Computed values

## wurtzite aluminium arsenide
GFN1-xTB (tight binding) results
K0: 67 GPa
observed: AlAs (F-43m): bulk modulus 74 GPa (X-ray diffraction in a diamond anvil cell)

## elemental ruthenium (Ru) in Fm3̄m
PBEsol results
K0: 346 GPa
observed: Ru (P63/mmc): bulk modulus 321 GPa

## MoTiSi2 in P-6m2
PBE results
remark: without LO-TO splitting
highest Γ-point phonon frequency: 419 cm^-1

## MoHfN₂ in P3̄m1, +2.25% [11̄00] uniaxial strain, lateral dimensions fixed
optB88-vdW results
DOS within ~0.2 eV of EF: 0.357 states/eV per atom